Computed values

PET-OMAD-S (machine-learned potential) predicts that SiSn [F-43m, No. 216] has a cell volume per atom of 26.9 Å³/atom.
PET-MAD-S 1.6 (machine-learned potential) gives K5Sr2Sb3 [I4/mmm] a heat of formation of -0.81 eV/atom.
optB86b-vdW predicts that a (001) film of Ta (about 10 Å thick) has a density of states N(E) averaged over approximately EF ± 0.2 eV of 0.852 states/eV per atom.
PBEsol gives a WMo2(001) slab [Cmcm, No. 63] (8.9 Å film) a surface energy σ of 3.29 J m-2.
PBE+D3(BJ) gives BiSbSeTe2 [C2/m] a lattice parameter a of 19.83 Å, a b-axis lattice constant of 4.243 Å, a lattice constant c of 7.358 Å, a ρ_calc of 7.189 g/cm^3, an average nearest-neighbour interatomic distance of 2.996 Å and an angle β between the conventional lattice vectors a and c of 97.06 °.
LDA (VWN) predicts that a two-dimensional structure of C [Fmmm, No. 69] (4 layers) has a theoretical band gap of 0.00 eV. Experimentally, C (graphene) has a band gap of 0.0 eV (monolayer, large-area graphene, zero-gap).
HSE06@PBE gives the neutral N self-interstitial (N_i) in GaAlN2 [C222, No. 21] (under -1.5% of biaxial strain in the (110) plane ({100} on the underlying cubic axes), 32-atom cell) (remark: doubtful) a theoretical widest DOS gap near the Fermi level EF of 1.769 eV.
r2SCAN+rVV10 gives Ge2Sb4SeTe7 [Cm, No. 8] a heat of formation of -0.12 eV/atom.
PBE predicts that a CoGa3(100) slab [P42/mnm, No. 136] (6.3 Å film) has an average nearest-neighbour interatomic distance of 2.396 Å, a distance between the top and bottom atomic planes of the slab of 4.678 Å and a shortest interatomic distance of 2.274 Å.
PET-OMat-S (machine-learned potential) predicts that a neutral S antisite on the Se site (S_Se) in CdHgSSe [R3m, No. 160] (28-atom cell, from the pure elements) has a formation enthalpy of 0.06 eV.
HSEsol predicts that an I substitutional on S (I_S) (next to 1 Pt and 2 Zr) in a sheet of ZrPtS2Se2 (8.33% I) has a theoretical widest DOS gap near the Fermi level EF of 0.826 eV, a theoretical energy of the lowest unoccupied state relative to the highest occupied state of 0.826 eV, a net spin magnetization integrated over the cell of 1 μB and a highest spin magnetic moment among all atomic sites of 0.267 μB.
rVV10 predicts that a two-dimensional structure of SnGeSe2 [Pmc21, No. 26] (3 layers) (remark: doubtful) has an ionization potential (IP) of 4.98 eV.
PBE predicts that a two-dimensional structure of SnMoS2Se2 [Pm, No. 6] (1 layer) has a theoretical band gap of 0.00 eV.
HSE06 predicts that a (11-20) slab of KCaCO3F (about 8 Å thick) has a theoretical direct band gap of 5.481 eV.
SevenNet-l3i5+D3(BJ) (machine-learned potential) predicts that LiAlO2 [P41212] has a cell volume per atom of 10.5 Å³/atom. In experiments on LiAlO2 (P41212), the volume is 10.52 Å³/atom (diffraction).
PBE gives a Ge substitutional on Al (Ge_Al) in Li2PdAl [F-43m, No. 216] (1 in 8) (remark: doubtful) an energy of substitution of -0.22 eV.
revPBE predicts that a Cs2AgCuO2(010) slab [C2/m, No. 12] (5.9 Å film) has an ionization potential (IP) of 1.73 eV.
PBE+D3(BJ) gives In substituting for Ti in TiMoS2Se2 [P-6m2] (1 in 4) an energy of substitution of 3.79 eV.
PBE+D3(BJ) gives a two-dimensional structure of Sb4S3Te3 [Cm, No. 8] (1 layer) (remark: doubtful) an ionization potential (IP) of 5.78 eV.
r2SCAN predicts that the (010) facet of iridarsenite (IrAs2) [P21/c, No. 14] (6.1 Å film) has a theoretical direct band gap of 0.783 eV.
HSE06@PBE gives the (110) surface of Li4NH [I41/a] (8.5 Å film) a theoretical direct band gap of 2.911 eV.
PBE predicts that the neutral O vacancy (V_O) (site 3 of 4) in WGe2SiO8 [Cmm2, No. 35] (24-atom cell, from the pure elements) (remark: doubtful: it includes the strain energy of another functional's geometry) has a formation enthalpy of 4.40 eV.
r2SCAN gives a P substitutional on Se (P_Se) (site 5 of 5) in Pt3SSe5 [Cm, No. 8] (1 in 15) a density of states N(E) averaged over approximately EF ± 0.4 eV of 0.175 states/eV per atom.
r2SCAN gives DyPtBi [F-43m, No. 216] a cell volume per atom of 25.2 Å³/atom.
PBEsol predicts that a Ta2WCN2(010) slab [Amm2, No. 38] (8.8 Å film) has a density of states N(E) averaged over approximately EF ± 0.2 eV of 0.456 states/eV per atom.
PET-OMat-S+D3(BJ) (machine-learned potential) gives a zinc-blende CdS(110) slab (10.5 Å film) a surface energy σ of 0.56 J m-2.
PBE gives Cu2Cd5 [P63/mmc] a density of states N(E) averaged over approximately EF ± 0.4 eV of 0.253 states/eV per atom.
MACE-MPA-0 (machine-learned potential) gives a neutral In antisite on the Ga site (In_Ga) (site 3 of 3) in InGaSb2 [P3m1, No. 156] (36-atom cell, from the pure elements) a formation enthalpy of 0.02 eV.
PBEsol predicts that HfSiO4 [I41/amd, No. 141] has a lattice parameter a of 6.561 Å, a lattice constant c of 5.961 Å, a ρ_calc of 7.003 g/cm^3, an average nearest-neighbour interatomic distance of 1.710 Å and a mean interatomic distance between silicon and its 4 nearest neighbouring atoms of 1.632 Å. In the lab, it shows a = 6.572, c = 5.963 Å (zircon) and a density of 6.97 g/cm³ (hafnon, calculated from X-ray cell, synthetic).
PBEsol gives YScInN3 [C2/m, No. 12] (remark: without LO-TO splitting) a highest Γ-point phonon frequency of 559 cm^-1.
PBE+D3(BJ) predicts that a two-dimensional structure of MnBiSbTe4 [R3m, No. 160] (2 layers) has an ionization potential (IP) of 4.38 eV.
HSEsol predicts that a Cs2O(001) slab [Pnnm, No. 58] (8.4 Å film) has a theoretical band gap of 1.04 eV. Measurements on bulk Cs2O (R-3m) find a band gap of 2.0 eV (approximate).